Relaxed structures from a DFT study of interstitial Cr in C (Fd-3m)

They can include metastable forms and reference structures, such as a clean host or a free molecule. Learned potentials proposed many of the starting structures, and made any amorphous part.

A periodic cell (C128Cr, charge +2), relaxed in r2SCAN with forces of up to 0.37 eV/Å left:
129
Lattice="7.1195 -7.1195 0 7.1195 0 7.1195 0 -7.1195 7.1195" pbc="T T T"
C 3.098 -2.251 1.308
C 1.311 -0.464 1.308
C 6.7 -5.774 1.365
C 4.908 -3.982 1.365
C 7.545 -8.467 2.212
C 5.788 -6.672 2.231
C 4.009 -4.893 2.232
C 2.214 -3.136 2.212
C 2.989 -0.572 2.988
C 6.669 -7.569 3.11
C 4.899 -5.784 3.119
C 8.429 -5.799 3.086
C 3.113 -4.013 3.11
C 6.679 -4.002 3.122
C 1.311 -2.252 3.095
C 4.882 -2.251 3.087
C 7.58 -10.22 4.014
C 9.293 -8.506 3.978
C 5.788 -8.448 4.007
C 4.007 -6.673 4.006
C 7.552 -6.683 3.996
C 2.233 -4.892 4.008
C 5.785 -4.894 4.006
C 3.997 -3.128 3.997
C 10.079 -5.958 4.72
C 4.721 -0.601 4.718
C 6.7 -9.314 4.905
C 4.898 -7.56 4.895
C 8.429 -7.593 4.88
C 3.121 -5.783 4.896
C 6.673 -5.787 4.891
C 1.368 -3.982 4.906
C 4.894 -4.008 4.892
C 8.454 -4.018 4.891
C 3.088 -2.252 4.88
C 6.664 -2.226 4.892
C 7.651 -11.957 5.842
C 9.353 -10.228 5.791
C 5.844 -10.149 5.842
C 11.094 -8.475 5.761
C 4.008 -8.448 5.786
C 7.571 -8.445 5.791
C 2.233 -6.672 5.787
C 5.785 -6.673 5.784
C 9.325 -6.704 5.762
C 4.006 -4.894 5.785
C 7.562 -4.9 5.779
C 5.78 -3.117 5.78
C 6.722 -11.08 6.718
C 4.908 -9.314 6.697
C 8.472 -9.328 6.683
C 3.113 -7.569 6.666
C 6.679 -7.557 6.677
C 10.246 -7.555 6.66
C 1.368 -5.774 6.696
C 4.894 -5.787 6.67
C 8.454 -5.788 6.661
C 3.124 -4.002 6.678
C 6.671 -4.011 6.668
C 10.22 -3.989 6.689
C 4.893 -2.226 6.662
C 8.447 -2.235 6.659
C 6.694 -0.457 6.691
C 12.086 -5.713 6.842
C 2.213 -8.467 7.544
C 7.58 -13.784 7.579
C 5.845 -11.957 7.65
C 9.353 -12.007 7.57
C 4.016 -10.221 7.578
C 7.594 -10.204 7.594
C 11.126 -10.233 7.565
C 12.894 -8.456 7.561
C 5.791 -8.445 7.57
C 9.356 -8.441 7.569
C 3.997 -6.682 7.551
C 7.565 -6.672 7.565
C 11.135 -6.665 7.585
C 5.78 -4.9 7.561
C 9.343 -4.906 7.561
C 7.556 -3.124 7.555
C 4.882 -7.592 8.427
C 3.088 -5.798 8.427
C 8.447 -4.02 8.445
C 6.662 -2.234 8.445
C 8.472 -11.115 8.47
C 6.684 -9.328 8.471
C 10.244 -9.339 8.458
C 8.46 -7.555 8.459
C 12.019 -7.565 8.462
C 6.663 -5.787 8.453
C 10.237 -5.782 8.461
C 4.893 -4.018 8.453
C 9.293 -13.82 9.292
C 11.094 -12.038 9.323
C 12.894 -10.238 9.342
C 3.979 -8.505 9.293
C 11.127 -8.451 9.348
C 5.762 -6.703 9.324
C 9.349 -6.67 9.348
C 7.562 -4.905 9.344
C 7.571 -12.007 9.353
C 5.791 -10.228 9.353
C 9.357 -10.229 9.357
C 7.569 -8.441 9.357
C 4.721 -5.96 10.078
C 10.245 -11.138 10.243
C 8.46 -9.339 10.243
C 12.019 -9.337 10.234
C 6.662 -7.554 10.245
C 10.239 -7.561 10.238
C 8.465 -5.782 10.235
C 6.693 -3.988 10.222
C 10.932 -13.99 10.929
C 9.325 -12.037 11.094
C 7.565 -10.233 11.126
C 11.135 -10.213 11.133
C 5.763 -8.475 11.095
C 9.349 -8.451 11.128
C 7.588 -6.664 11.135
C 13.094 -11.828 11.259
Cr 11.966 -12.954 11.964
C 10.237 -9.338 12.017
C 8.464 -7.564 12.016
C 12.087 -10.956 12.085
C 6.844 -5.717 12.082
C 9.343 -10.238 12.893
C 7.562 -8.455 12.893
C 13.093 -13.659 13.089
C 11.26 -11.826 13.092

A periodic cell (C128Cr, charge +2, net moment 2 μB), relaxed in r2SCAN with forces of up to 0.45 eV/Å left:
129
Lattice="7.1195 -7.1195 0 7.1195 0 7.1195 0 -7.1195 7.1195" pbc="T T T"
C 3.102 -2.244 1.316
C 1.319 -0.453 1.323
C 6.689 -5.778 1.359
C 4.896 -3.991 1.353
C 7.55 -8.46 2.219
C 5.787 -6.673 2.233
C 4.005 -4.895 2.231
C 2.215 -3.125 2.221
C 3 -0.539 3.02
C 6.673 -7.564 3.115
C 4.897 -5.784 3.119
C 8.445 -5.791 3.112
C 3.113 -4.01 3.112
C 6.676 -4.005 3.12
C 4.89 -2.261 3.082
C 1.319 -2.236 3.107
C 7.585 -10.213 4.014
C 9.304 -8.486 3.992
C 5.786 -8.447 4.006
C 4.007 -6.672 4.007
C 7.558 -6.674 4.004
C 2.233 -4.891 4.008
C 5.783 -4.895 4.007
C 3.999 -3.128 3.996
C 4.755 -0.634 4.712
C 6.689 -9.32 4.902
C 4.897 -7.561 4.895
C 8.445 -7.568 4.888
C 3.12 -5.782 4.897
C 6.672 -5.784 4.895
C 1.368 -3.981 4.906
C 4.894 -4.007 4.893
C 8.438 -3.994 4.897
C 3.091 -2.248 4.884
C 6.673 -2.231 4.891
C 10.109 -5.727 4.953
C 7.648 -11.958 5.84
C 5.806 -10.181 5.826
C 9.353 -10.228 5.79
C 11.096 -8.48 5.758
C 4.005 -8.449 5.784
C 7.57 -8.443 5.791
C 2.233 -6.672 5.787
C 5.783 -6.672 5.784
C 9.321 -6.677 5.794
C 4.007 -4.895 5.784
C 7.554 -4.892 5.786
C 5.782 -3.116 5.78
C 6.699 -11.095 6.704
C 4.896 -9.327 6.688
C 8.466 -9.334 6.68
C 3.113 -7.568 6.668
C 6.676 -7.559 6.674
C 10.243 -7.558 6.664
C 1.368 -5.774 6.697
C 4.894 -5.786 6.672
C 8.438 -5.781 6.685
C 3.123 -4.003 6.676
C 6.667 -4.005 6.674
C 10.203 -3.964 6.715
C 4.894 -2.226 6.663
C 8.446 -2.223 6.67
C 6.708 -0.466 6.7
C 12.056 -5.767 6.814
C 7.585 -13.785 7.585
C 5.805 -11.972 7.618
C 9.352 -12.009 7.57
C 4.004 -10.226 7.573
C 7.579 -10.214 7.584
C 11.125 -10.234 7.564
C 2.215 -8.459 7.554
C 5.788 -8.457 7.557
C 12.897 -8.458 7.565
C 9.352 -8.447 7.566
C 3.999 -6.683 7.551
C 7.562 -6.673 7.567
C 11.129 -6.683 7.59
C 5.781 -4.898 7.563
C 9.33 -4.896 7.578
C 7.556 -3.118 7.561
C 4.89 -7.597 8.418
C 3.091 -5.796 8.43
C 6.673 -5.788 8.447
C 6.666 -2.23 8.45
C 8.466 -11.119 8.464
C 6.679 -9.336 8.462
C 10.242 -9.342 8.456
C 8.46 -7.559 8.457
C 12.02 -7.571 8.466
C 10.234 -5.783 8.463
C 4.893 -4.016 8.453
C 8.445 -4.009 8.456
C 9.304 -13.807 9.312
C 11.096 -12.041 9.319
C 5.788 -10.241 9.342
C 12.897 -10.234 9.34
C 3.986 -8.503 9.295
C 11.125 -8.451 9.347
C 7.572 -8.449 9.349
C 5.787 -6.707 9.299
C 9.349 -6.673 9.347
C 7.567 -4.902 9.341
C 7.57 -12.008 9.355
C 9.351 -10.231 9.351
C 4.755 -5.967 10.044
C 10.242 -11.134 10.24
C 8.46 -9.341 10.24
C 12.019 -9.332 10.228
C 6.674 -7.562 10.237
C 10.239 -7.561 10.237
C 8.467 -5.782 10.233
C 6.709 -3.978 10.213
C 3.946 -6.928 10.873
C 9.321 -12.003 11.122
C 7.561 -10.231 11.125
C 11.129 -10.209 11.116
C 5.787 -8.5 11.091
C 9.349 -8.451 11.126
C 7.593 -6.668 11.131
C 13.101 -11.822 11.225
Cr 12.043 -12.998 11.918
C 12.057 -10.984 12.031
C 10.234 -9.335 12.015
C 8.467 -7.565 12.016
C 6.856 -5.719 12.081
C 9.33 -10.221 12.902
C 7.567 -8.457 12.896
C 11.046 -11.932 12.989
C 13.101 -13.693 13.094

A periodic cell (C128Cr), relaxed in r2SCAN with forces of up to 0.42 eV/Å left:
129
Lattice="7.1195 -7.1195 0 7.1195 0 7.1195 0 -7.1195 7.1195" pbc="T T T"
C 4.9 -3.994 1.345
C 3.107 -2.239 1.325
C 1.327 -0.45 1.332
C 6.697 -5.775 1.36
C 7.552 -8.463 2.224
C 5.791 -6.674 2.233
C 4.008 -4.894 2.226
C 2.214 -3.124 2.228
C 3.011 -0.513 3.047
C 6.675 -7.564 3.118
C 4.898 -5.784 3.116
C 8.447 -5.783 3.108
C 3.115 -4.011 3.113
C 6.678 -4.004 3.115
C 4.903 -2.26 3.083
C 1.318 -2.236 3.119
C 7.571 -10.225 4.012
C 9.308 -8.474 3.994
C 5.785 -8.448 4.006
C 4.006 -6.671 4.005
C 7.561 -6.67 4.004
C 2.229 -4.893 4.009
C 5.785 -4.895 4.004
C 4.003 -3.126 3.995
C 4.791 -0.624 4.679
C 6.682 -9.326 4.903
C 4.896 -7.56 4.895
C 8.454 -7.555 4.892
C 3.12 -5.784 4.897
C 6.675 -5.781 4.895
C 1.356 -3.989 4.906
C 4.896 -4.007 4.891
C 8.431 -3.983 4.886
C 3.095 -2.244 4.885
C 6.683 -2.233 4.886
C 10.074 -5.621 4.992
C 11.107 -8.473 5.734
C 7.628 -11.974 5.829
C 5.784 -10.188 5.819
C 9.35 -10.23 5.783
C 4.002 -8.447 5.785
C 7.571 -8.44 5.785
C 2.23 -6.672 5.789
C 5.785 -6.672 5.782
C 9.324 -6.644 5.795
C 4.008 -4.895 5.784
C 7.556 -4.889 5.786
C 5.785 -3.116 5.779
C 10.257 -7.545 6.649
C 6.69 -11.099 6.698
C 4.895 -9.328 6.689
C 8.467 -9.332 6.673
C 3.114 -7.565 6.671
C 6.679 -7.559 6.674
C 1.363 -5.776 6.697
C 4.896 -5.788 6.672
C 8.439 -5.782 6.69
C 3.121 -4.004 6.674
C 6.669 -4.006 6.675
C 10.208 -3.95 6.729
C 4.895 -2.224 6.656
C 8.447 -2.222 6.672
C 6.718 -0.487 6.698
C 12.163 -5.853 6.846
C 7.588 -13.799 7.586
C 5.806 -11.979 7.614
C 9.353 -12.014 7.569
C 4 -10.221 7.581
C 7.578 -10.217 7.573
C 11.128 -10.236 7.56
C 2.218 -8.457 7.56
C 5.787 -8.459 7.555
C 12.904 -8.469 7.566
C 9.362 -8.441 7.553
C 4.003 -6.683 7.554
C 7.566 -6.67 7.566
C 11.156 -6.69 7.588
C 5.784 -4.901 7.565
C 9.336 -4.891 7.581
C 7.557 -3.12 7.567
C 10.244 -9.341 8.448
C 4.902 -7.596 8.42
C 8.467 -7.56 8.449
C 3.097 -5.795 8.438
C 6.683 -5.794 8.448
C 8.464 -11.121 8.458
C 6.683 -9.339 8.456
C 12.02 -7.58 8.471
C 10.246 -5.785 8.456
C 4.892 -4.023 8.458
C 8.446 -4.013 8.464
C 6.664 -2.237 8.457
C 9.31 -13.807 9.324
C 11.106 -12.061 9.327
C 5.788 -10.244 9.336
C 9.355 -10.234 9.341
C 12.895 -10.242 9.347
C 3.986 -8.498 9.301
C 7.579 -8.451 9.343
C 11.129 -8.454 9.344
C 5.811 -6.712 9.292
C 9.351 -6.672 9.345
C 7.571 -12.012 9.354
C 7.56 -4.903 9.351
C 4.797 -5.997 10.06
C 10.24 -11.133 10.23
C 8.463 -9.343 10.232
C 12.012 -9.33 10.224
C 6.688 -7.57 10.23
C 10.24 -7.561 10.233
C 8.46 -5.784 10.239
C 6.684 -3.997 10.236
C 4.047 -6.969 10.835
C 9.305 -11.994 11.107
C 7.56 -10.228 11.123
C 11.115 -10.189 11.102
C 5.813 -8.507 11.089
C 9.343 -8.445 11.123
C 7.58 -6.672 11.141
C 13.017 -11.852 11.228
Cr 11.961 -12.972 11.998
C 12.01 -10.964 12.022
C 10.224 -9.324 12.01
C 8.462 -7.566 12.018
C 6.815 -5.749 12.1
C 10.917 -11.846 12.882
C 9.321 -10.207 12.908
C 7.571 -8.466 12.903
C 13.091 -13.707 13.137

A periodic cell (C128Cr, charge -2), relaxed in r2SCAN with forces of up to 0.46 eV/Å left:
129
Lattice="7.1195 -7.1195 0 7.1195 0 7.1195 0 -7.1195 7.1195" pbc="T T T"
C 4.908 -4.001 1.331
C 3.124 -2.24 1.32
C 1.355 -0.457 1.348
C 6.71 -5.776 1.369
C 7.565 -8.467 2.228
C 5.794 -6.676 2.232
C 4.013 -4.895 2.216
C 2.226 -3.126 2.22
C 6.675 -7.569 3.117
C 4.9 -5.785 3.113
C 8.434 -5.79 3.094
C 3.119 -4.014 3.109
C 6.671 -4.001 3.111
C 1.325 -2.248 3.117
C 4.89 -2.242 3.087
C 3.044 -0.478 3.069
C 7.57 -10.235 4.005
C 5.78 -8.451 4.001
C 9.305 -8.49 3.989
C 4.006 -6.672 4.003
C 7.556 -6.68 4.001
C 2.228 -4.896 4.009
C 5.784 -4.894 4.003
C 3.997 -3.123 3.997
C 10.87 -6.896 4.058
C 4.725 -0.591 4.762
C 6.677 -9.341 4.893
C 4.895 -7.562 4.894
C 8.437 -7.577 4.895
C 3.121 -5.786 4.898
C 6.672 -5.786 4.893
C 10.093 -5.806 4.869
C 1.347 -4.002 4.904
C 4.893 -4.006 4.89
C 8.438 -4.001 4.882
C 3.095 -2.248 4.897
C 6.66 -2.22 4.891
C 7.626 -11.993 5.824
C 5.779 -10.226 5.768
C 9.34 -10.238 5.782
C 4.002 -8.452 5.782
C 7.555 -8.454 5.782
C 11.111 -8.483 5.785
C 2.239 -6.677 5.795
C 5.782 -6.673 5.784
C 9.309 -6.678 5.796
C 4.006 -4.893 5.785
C 7.557 -4.894 5.782
C 5.779 -3.115 5.781
C 10.214 -3.992 6.645
C 6.69 -11.112 6.68
C 4.895 -9.342 6.674
C 8.459 -9.335 6.675
C 3.124 -7.568 6.677
C 6.672 -7.562 6.676
C 10.257 -7.552 6.669
C 1.381 -5.778 6.712
C 4.895 -5.784 6.675
C 8.442 -5.788 6.681
C 3.117 -4.003 6.676
C 6.673 -4.006 6.669
C 4.895 -2.229 6.675
C 8.457 -2.234 6.668
C 6.752 -0.55 6.745
C 12.263 -5.88 6.833
C 9.351 -4.899 7.55
C 7.616 -13.82 7.612
C 5.83 -11.991 7.613
C 9.36 -12.015 7.58
C 4.005 -10.244 7.554
C 7.565 -10.218 7.566
C 11.126 -10.227 7.554
C 2.23 -8.467 7.561
C 12.921 -8.488 7.581
C 5.778 -8.449 7.567
C 9.351 -8.438 7.561
C 4.004 -6.674 7.568
C 7.562 -6.666 7.563
C 11.189 -6.681 7.567
C 5.782 -4.89 7.559
C 7.569 -3.125 7.564
C 10.235 -9.335 8.448
C 6.686 -5.784 8.444
C 10.261 -5.783 8.437
C 4.885 -3.988 8.434
C 8.467 -4.019 8.447
C 8.455 -11.117 8.455
C 6.675 -9.332 8.458
C 4.896 -7.556 8.459
C 8.455 -7.555 8.456
C 12.027 -7.58 8.464
C 3.112 -5.785 8.453
C 6.676 -2.236 8.456
C 9.327 -13.804 9.331
C 11.101 -12.007 9.311
C 5.777 -10.235 9.333
C 9.335 -10.224 9.338
C 12.91 -10.213 9.324
C 3.99 -8.467 9.32
C 11.128 -8.444 9.337
C 9.35 -6.667 9.342
C 5.792 -6.642 9.334
C 7.574 -4.894 9.343
C 7.569 -12.015 9.353
C 7.555 -8.437 9.354
C 4.968 -5.654 10.104
C 10.216 -11.12 10.218
C 8.446 -9.335 10.234
C 12.005 -9.319 10.211
C 10.236 -7.559 10.23
C 8.455 -5.786 10.25
C 6.705 -3.967 10.215
C 6.657 -7.542 10.258
C 12.807 -11.809 10.921
C 9.298 -12.029 11.085
C 7.547 -10.228 11.122
C 11.086 -10.174 11.09
C 5.741 -8.463 11.101
C 9.343 -8.449 11.126
C 7.587 -6.692 11.179
C 11.992 -10.979 11.936
C 10.216 -9.326 12.005
C 8.476 -7.586 12.023
Cr 12.124 -12.955 12.06
C 6.875 -5.897 12.239
C 10.876 -11.863 12.738
C 9.322 -10.218 12.903
C 7.58 -8.489 12.915
C 13.214 -13.758 13.197

A periodic cell (C128Cr, charge -2, net moment 2 μB), relaxed in r2SCAN with forces of up to 0.41 eV/Å left:
129
Lattice="7.1195 -7.1195 0 7.1195 0 7.1195 0 -7.1195 7.1195" pbc="T T T"
C 4.906 -4.004 1.333
C 3.127 -2.238 1.322
C 6.712 -5.778 1.369
C 1.359 -0.452 1.352
C 7.568 -8.463 2.227
C 5.795 -6.676 2.232
C 4.01 -4.896 2.219
C 2.227 -3.123 2.22
C 6.678 -7.567 3.117
C 4.9 -5.786 3.113
C 8.44 -5.785 3.098
C 3.116 -4.013 3.112
C 6.673 -4.002 3.112
C 1.327 -2.242 3.119
C 4.892 -2.243 3.092
C 3.058 -0.474 3.068
C 7.569 -10.233 4.003
C 5.781 -8.451 3.999
C 9.31 -8.484 3.994
C 10.914 -6.886 4.046
C 4.005 -6.671 4.003
C 7.559 -6.677 4.003
C 2.224 -4.897 4.008
C 5.782 -4.894 4.003
C 3.997 -3.125 4
C 4.717 -0.613 4.784
C 6.671 -9.345 4.891
C 4.895 -7.564 4.891
C 8.439 -7.575 4.898
C 3.118 -5.786 4.898
C 6.672 -5.785 4.893
C 10.102 -5.788 4.879
C 1.341 -4.004 4.903
C 4.893 -4.007 4.893
C 8.438 -3.998 4.884
C 3.089 -2.255 4.901
C 6.662 -2.22 4.893
C 7.618 -11.997 5.817
C 5.768 -10.232 5.765
C 9.334 -10.243 5.78
C 4.001 -8.452 5.78
C 7.553 -8.457 5.782
C 11.101 -8.495 5.792
C 2.237 -6.678 5.796
C 5.781 -6.674 5.782
C 9.313 -6.671 5.798
C 4.004 -4.895 5.784
C 7.559 -4.894 5.782
C 5.78 -3.115 5.782
C 6.682 -11.118 6.676
C 4.894 -9.345 6.669
C 8.455 -9.338 6.675
C 3.124 -7.567 6.678
C 6.672 -7.562 6.675
C 10.249 -7.556 6.672
C 1.376 -5.779 6.71
C 4.897 -5.783 6.673
C 8.446 -5.788 6.683
C 3.115 -4.003 6.675
C 6.673 -4.007 6.669
C 10.22 -3.995 6.658
C 4.893 -2.23 6.675
C 8.463 -2.238 6.669
C 6.757 -0.551 6.75
C 12.25 -5.898 6.842
C 7.618 -13.823 7.614
C 5.824 -11.999 7.611
C 9.357 -12.014 7.576
C 4.007 -10.244 7.555
C 7.559 -10.22 7.562
C 11.124 -10.226 7.553
C 2.232 -8.465 7.564
C 12.922 -8.487 7.58
C 5.778 -8.45 7.564
C 9.345 -8.44 7.563
C 4.006 -6.672 7.567
C 7.564 -6.667 7.562
C 11.179 -6.687 7.573
C 5.785 -4.89 7.558
C 9.351 -4.897 7.558
C 7.57 -3.124 7.562
C 10.233 -9.336 8.448
C 3.11 -5.782 8.449
C 6.691 -5.783 8.442
C 10.256 -5.787 8.441
C 4.887 -3.984 8.429
C 8.466 -4.017 8.45
C 8.453 -11.116 8.452
C 6.672 -9.334 8.458
C 4.899 -7.555 8.457
C 8.454 -7.555 8.458
C 12.026 -7.582 8.465
C 6.679 -2.231 8.451
C 9.335 -13.801 9.334
C 11.101 -12.001 9.304
C 5.776 -10.237 9.336
C 9.332 -10.224 9.337
C 12.916 -10.206 9.315
C 3.996 -8.464 9.324
C 11.128 -8.444 9.336
C 9.348 -6.666 9.345
C 5.795 -6.637 9.333
C 7.575 -4.889 9.343
C 7.571 -12.013 9.353
C 7.552 -8.437 9.354
C 4.979 -5.637 10.088
C 10.216 -11.114 10.214
C 8.445 -9.334 10.234
C 12.007 -9.318 10.208
C 10.236 -7.56 10.231
C 8.451 -5.786 10.249
C 6.702 -3.956 10.207
C 6.657 -7.542 10.258
C 12.796 -11.789 10.887
C 9.301 -12.02 11.089
C 7.548 -10.226 11.123
C 11.086 -10.165 11.08
C 5.742 -8.47 11.108
C 9.341 -8.448 11.127
C 7.586 -6.691 11.176
C 11.952 -10.998 11.935
C 10.216 -9.322 12.001
C 8.474 -7.585 12.022
Cr 12.122 -13.006 12.065
C 6.866 -5.902 12.231
C 10.916 -11.839 12.747
C 9.325 -10.221 12.902
C 7.583 -8.491 12.917
C 13.22 -13.763 13.207

A periodic cell (C128Cr, charge -4), relaxed in r2SCAN with forces of up to 0.53 eV/Å left:
129
Lattice="7.1195 -7.1195 0 7.1195 0 7.1195 0 -7.1195 7.1195" pbc="T T T"
C 6.695 -5.78 1.348
C 4.902 -4.01 1.325
C 3.138 -2.228 1.32
C 1.354 -0.434 1.334
C 7.576 -8.447 2.217
C 5.786 -6.678 2.229
C 4.006 -4.895 2.219
C 2.239 -3.109 2.211
C 6.678 -7.561 3.113
C 4.899 -5.786 3.112
C 8.443 -5.786 3.104
C 3.128 -4.002 3.106
C 6.672 -4.005 3.111
C 1.354 -2.216 3.107
C 4.896 -2.229 3.102
C 3.078 -0.465 3.134
C 7.609 -10.192 3.974
C 9.322 -8.476 4
C 5.789 -8.45 4.002
C 4.007 -6.675 4.003
C 7.557 -6.679 4.002
C 2.237 -4.89 3.997
C 5.783 -4.894 4.003
C 4 -3.118 4.001
C 10.889 -6.912 4.148
C 6.697 -9.327 4.891
C 4.898 -7.566 4.893
C 8.426 -7.588 4.9
C 3.12 -5.784 4.891
C 6.672 -5.784 4.893
C 10.052 -5.803 4.946
C 1.362 -3.984 4.889
C 4.896 -4.004 4.891
C 8.441 -4 4.887
C 3.099 -2.251 4.901
C 6.667 -2.219 4.889
C 4.804 -0.59 4.893
C 7.583 -11.99 5.749
C 5.809 -10.227 5.752
C 9.347 -10.239 5.781
C 4.007 -8.461 5.783
C 7.558 -8.456 5.78
C 11.095 -8.517 5.813
C 2.224 -6.673 5.782
C 5.782 -6.676 5.785
C 9.267 -6.71 5.812
C 4.005 -4.896 5.784
C 7.555 -4.894 5.785
C 5.78 -3.116 5.782
C 12.804 -6.883 6.078
C 6.678 -11.134 6.658
C 4.899 -9.358 6.665
C 8.453 -9.348 6.677
C 3.121 -7.564 6.672
C 6.671 -7.569 6.677
C 10.22 -7.573 6.689
C 1.335 -5.782 6.666
C 4.897 -5.785 6.675
C 8.425 -5.792 6.694
C 3.117 -4.009 6.679
C 6.676 -4.001 6.665
C 10.184 -4.01 6.681
C 4.888 -2.248 6.692
C 8.452 -2.21 6.656
C 6.694 -0.499 6.709
C 12.125 -5.927 6.863
C 7.583 -13.802 7.569
C 5.799 -12.032 7.58
C 9.348 -12.023 7.569
C 4.002 -10.246 7.553
C 7.56 -10.241 7.561
C 11.13 -10.241 7.568
C 2.23 -8.452 7.557
C 5.775 -8.457 7.566
C 9.337 -8.46 7.574
C 12.912 -8.481 7.588
C 4.007 -6.675 7.572
C 7.555 -6.671 7.565
C 11.107 -6.686 7.614
C 5.788 -4.892 7.557
C 9.323 -4.893 7.579
C 7.571 -3.105 7.553
C 6.693 -5.782 8.436
C 4.904 -3.987 8.439
C 8.472 -4.002 8.436
C 6.68 -2.216 8.445
C 8.458 -11.128 8.458
C 10.236 -9.351 8.462
C 6.673 -9.346 8.454
C 4.902 -7.556 8.464
C 8.45 -7.565 8.46
C 12.007 -7.582 8.48
C 3.133 -5.785 8.471
C 10.227 -5.786 8.464
C 9.347 -13.799 9.348
C 7.567 -12.023 9.348
C 5.772 -10.239 9.336
C 12.937 -10.196 9.305
C 4 -8.458 9.332
C 9.349 -6.668 9.341
C 5.804 -6.638 9.341
C 7.608 -4.863 9.3
C 11.17 -12.002 9.35
C 9.352 -10.244 9.356
C 11.129 -8.457 9.352
C 7.554 -8.449 9.353
C 5.091 -5.615 10.135
C 6.79 -3.892 10.125
C 10.258 -11.14 10.248
C 8.453 -9.345 10.238
C 12.02 -9.328 10.217
C 10.234 -7.565 10.236
C 6.665 -7.541 10.245
C 8.48 -5.779 10.209
C 13.098 -11.822 10.946
C 9.317 -12.03 11.112
C 7.551 -10.232 11.128
C 11.161 -10.23 11.112
C 9.343 -8.452 11.13
C 5.762 -8.45 11.127
C 7.571 -6.632 11.105
C 12.202 -11.006 11.849
C 6.806 -5.595 11.841
C 10.242 -9.352 12.015
C 8.444 -7.552 12.01
Cr 12.023 -12.906 12.088
C 10.753 -12.034 12.927
C 9.324 -10.215 12.908
C 7.562 -8.454 12.905

A periodic cell (C128Cr, charge -3, net moment 1 μB), relaxed in r2SCAN with forces of up to 0.66 eV/Å left:
129
Lattice="7.1195 -7.1195 0 7.1195 0 7.1195 0 -7.1195 7.1195" pbc="T T T"
C 4.907 -4.004 1.33
C 3.128 -2.237 1.322
C 6.711 -5.775 1.369
C 1.358 -0.453 1.351
C 7.567 -8.466 2.226
C 5.795 -6.676 2.23
C 4.01 -4.896 2.216
C 2.225 -3.124 2.219
C 6.678 -7.568 3.117
C 4.899 -5.786 3.112
C 8.439 -5.789 3.098
C 3.116 -4.013 3.11
C 6.673 -4.002 3.112
C 1.324 -2.249 3.118
C 4.892 -2.243 3.088
C 3.049 -0.474 3.077
C 7.567 -10.235 4.001
C 5.782 -8.452 4
C 9.305 -8.49 3.99
C 4.005 -6.671 4.003
C 7.559 -6.678 4.002
C 2.224 -4.896 4.008
C 5.782 -4.894 4.003
C 3.996 -3.124 3.998
C 10.858 -6.905 4.082
C 4.712 -0.609 4.77
C 6.672 -9.346 4.892
C 4.896 -7.565 4.892
C 8.44 -7.575 4.897
C 3.118 -5.786 4.897
C 6.673 -5.785 4.893
C 10.111 -5.801 4.875
C 1.34 -4.005 4.904
C 4.894 -4.006 4.892
C 8.44 -4 4.886
C 3.09 -2.254 4.9
C 6.66 -2.219 4.889
C 7.62 -12.001 5.819
C 5.767 -10.233 5.765
C 9.336 -10.244 5.78
C 4.001 -8.451 5.783
C 7.553 -8.456 5.782
C 11.105 -8.491 5.788
C 2.238 -6.679 5.796
C 5.782 -6.674 5.783
C 9.318 -6.671 5.797
C 4.005 -4.895 5.784
C 7.559 -4.894 5.784
C 5.78 -3.113 5.781
C 10.217 -3.995 6.646
C 6.683 -11.118 6.675
C 4.894 -9.344 6.674
C 8.456 -9.339 6.673
C 3.125 -7.568 6.679
C 6.673 -7.562 6.675
C 10.253 -7.554 6.671
C 1.38 -5.779 6.713
C 4.898 -5.782 6.676
C 8.446 -5.787 6.683
C 3.117 -4.004 6.677
C 6.675 -4.006 6.668
C 4.892 -2.231 6.675
C 8.457 -2.233 6.668
C 6.755 -0.548 6.747
C 12.256 -5.891 6.832
C 7.617 -13.822 7.613
C 5.825 -11.997 7.609
C 9.361 -12.017 7.581
C 4.003 -10.244 7.557
C 7.561 -10.222 7.563
C 11.126 -10.228 7.555
C 2.23 -8.466 7.564
C 12.921 -8.485 7.577
C 5.777 -8.447 7.567
C 9.347 -8.441 7.562
C 4.007 -6.673 7.569
C 7.566 -6.666 7.563
C 11.184 -6.681 7.565
C 5.787 -4.889 7.559
C 9.352 -4.895 7.554
C 7.57 -3.122 7.562
C 10.234 -9.336 8.448
C 6.693 -5.784 8.443
C 10.259 -5.785 8.437
C 4.889 -3.988 8.433
C 8.467 -4.019 8.447
C 6.676 -2.229 8.449
C 8.455 -11.118 8.454
C 6.673 -9.336 8.457
C 4.899 -7.554 8.461
C 8.456 -7.556 8.457
C 12.026 -7.579 8.462
C 3.115 -5.784 8.456
C 9.332 -13.803 9.336
C 11.111 -12.008 9.314
C 5.775 -10.239 9.334
C 9.335 -10.227 9.339
C 12.916 -10.206 9.317
C 3.993 -8.465 9.322
C 7.554 -8.44 9.35
C 11.13 -8.444 9.335
C 9.349 -6.664 9.342
C 5.797 -6.637 9.337
C 7.577 -4.889 9.344
C 7.572 -12.015 9.354
C 4.995 -5.642 10.096
C 10.221 -11.117 10.219
C 8.447 -9.334 10.233
C 12.007 -9.317 10.208
C 10.236 -7.559 10.23
C 8.452 -5.788 10.248
C 6.698 -3.956 10.211
C 6.658 -7.543 10.257
C 12.793 -11.778 10.894
C 9.307 -12.024 11.093
C 7.549 -10.228 11.123
C 11.086 -10.165 11.084
C 5.737 -8.462 11.104
C 9.342 -8.448 11.127
C 7.584 -6.691 11.176
C 11.951 -10.99 11.946
C 10.215 -9.322 12.003
C 8.474 -7.585 12.019
Cr 12.138 -12.992 12.061
C 6.874 -5.906 12.234
C 10.89 -11.817 12.724
C 9.323 -10.219 12.905
C 7.58 -8.488 12.916
C 13.213 -13.766 13.199
